At the r²SCAN0 level, ordered Hg0.5Zn0.5Se [P3m1] shows a theoretical smallest direct gap of 1.181 eV. According to DFT (PBE), HfZrTiN3 [P3m1] (+1.5% biaxial strain in the (0001) plane, other dimensions held) has a density of states within about 0.2 eV of the Fermi level of 0.374 states/eV per atom, an energy relative to the unstrained cell of 8.613 meV/atom and a mean in-plane stress, positive in tension of 8.220 GPa. At the DFT (PBEsol) level, LaIrSi3 [I4mm] (-3% biaxial strain in the (001) plane) shows a density of states within about 0.2 eV of the Fermi level of 0.303 states/eV per atom, an energy relative to the unstrained cell of 24.39 meV/atom and a mean in-plane stress, positive in tension of -7.692 GPa. According to DFT (PBE), CdIn2Se4 [I-42m] has a volume of 30.1 Å³ per atom. According to GW (G0W0 from PBEsol), ZrRuN2 [R-3m] has a theoretical band gap of 0.91 eV. According to DFT (PBE), TiMoRh3Co3 [P4mm] (remark: doubtful: it includes the strain energy of another functional's geometry) has a formation energy of -0.27 eV per atom. According to DFT (PBE), Y2ScInN4 [R3m] (-3.6% biaxial strain in the (0001) plane) has a lattice constant a of 3.265 Å, a lattice constant c of 33.22 Å, a density of 6.394 g/cm³, a mean distance to the nearest neighbour of 2.318 Å, a shortest distance from Y to its first shell of neighbours of 2.356 Å and a longest distance from Y to its first shell of neighbours of 2.392 Å. At the DFT (PBEsol) level, 3C-SiC (ε = +2% along [001], all other strain components zero) (remark: without LO-TO splitting) shows a highest zone-center phonon frequency of 788 cm⁻¹. When unstrained SiC (3C (zinc blende), F-43m) is measured, the highest zone-centre phonon is 797.5 cm⁻¹ (292 K, FTIR reflectance). At the DFT (PBE) level, BaAl2ZrO6 [R32] (P = 4 GPa) shows a volume of 10.9 Å³ per atom. According to DFT (PBE), VTaSe4 [P-6m2] (alternating spin-up and spin-down (10-10) planes) (remark: doubtful: it includes the strain energy of another functional's geometry) has an energy relative to the ferromagnetic start of 79.83 meV per V atom. According to GFN1-xTB (tight binding), ordered Si0.5Sn0.5 [R3m] (-1% equibiaxial strain in (0001)) has a volume of 27.1 Å³ per atom. At the rVV10 level, Sn2SSe [Amm2] (at 0.5 GPa) shows a volume of 26.5 Å³ per atom. At the PET-OMat-S (machine-learned potential) level, In2B3PSb4 [R3m] shows a volume of 22.6 Å³ per atom. At the AM05 level, NbN [P63/mmc] (on the lattice of HfN) shows a theoretical band gap of 0.00 eV. As measured, unstrained NbN (δ, cubic, Fm-3m) has a band gap of 0 eV (a metal, no gap). At the vdW-DF level, a free-standing 2D crystal of IrO2 (+0.5% in-plane biaxial strain) shows a density of states within about 0.2 eV of the Fermi level of 0.912 states/eV per atom, an energy relative to the unstrained cell of 1.008 meV/atom and a mean in-plane stress, positive in tension of 0.939 N/m. According to DFT (PBE), L12 ScIn3 ((111) plane strained biaxially by -1.5%, remaining dimensions unchanged) (remark: doubtful) has a density of states within about 0.2 eV of the Fermi level of 0.511 states/eV per atom and a mean Fermi velocity of 5.702 10⁵ m/s. According to r2SCAN meta-GGA, LiCdAuSn [F-43m] (remark: doubtful) has a mean Fermi velocity of 10.82 10⁵ m/s. At the r2SCAN meta-GGA level, a free-standing 2D crystal of ZrSSe (constrained to the TiSSe lattice) shows a density of states within about 0.2 eV of the Fermi level of 0.225 states/eV per atom. At the HSEsol level, α-cristobalite SiO2 [P41212] shows a theoretical smallest direct gap of 7.360 eV. Experiment gives SiO2 (P42/mnm) an optical gap of 8.75 eV (single crystal, 290 K, optical absorption threshold). According to DFT (PBEsol), LaLuAl2O6 [I-42m] has a hole mass (harmonic mean over directions) of 1.039 m_e. According to DFT (PBE), Hf3SiO8 [C2/m] (+2% biaxial strain in the (010) plane) (remark: doubtful) has an energy relative to the unstrained cell of 9.534 meV/atom. According to r²SCAN+D3(BJ), Cd4SeTe3 [Pmm2] has a theoretical band gap of 1.02 eV. According to HSE06@PBE, ordered Mg0.5Zn0.5O [C2] has a theoretical band gap of 3.69 eV. Measurements on Mg0.5Zn0.5O (alloy, P63mc) find a band gap of 4.5 eV (film). According to DFT (PBE), ordered Hf0.4Zr0.2Ti0.4N [Imm2] (-1.6% equibiaxial strain in (100)) has a density of states within about 0.2 eV of the Fermi level of 0.385 states/eV per atom, an energy relative to the unstrained cell of 10.06 meV/atom and a mean in-plane stress, positive in tension of -9.255 GPa.